Zn3Bi2S2Cl8 in #12 by PBE+D3 → volume 24.4 Å³/atom
cubic perovskite CsCdBr3 by PBEsol+D3 → theoretical band gap 0.69 eV; vs lab value: CsCdBr3 (P63/mmc): optical gap 4.1 eV (experimental value quoted from earlier work)
MnAu2 in #139, at 15 gigapascals by CHGNet 0.3.0 (machine-learned potential) (remark: without LO-TO splitting) → top optical phonon 183 cm-1
VSnS4 in #164 by PBE+D3(BJ) → net moment 0.17 μB/atom